{"formula": "Hg2Cr2O8·H2O", "sg": "C2/c", "xc": "r²SCAN+rVV10", "volume per atom [Å³ per atom]": 12.6, "experiment": "volume = 13.02 Å³/atom (diffraction)"}